How well do first-principles methods describe HoMnGe (Pnma)?

Volume. Calculations give 19.5 Å³/atom with r2SCAN meta-GGA and 19.08 Å³/atom with DFT (PBE). Measurements give 19.36 Å³/atom (diffraction).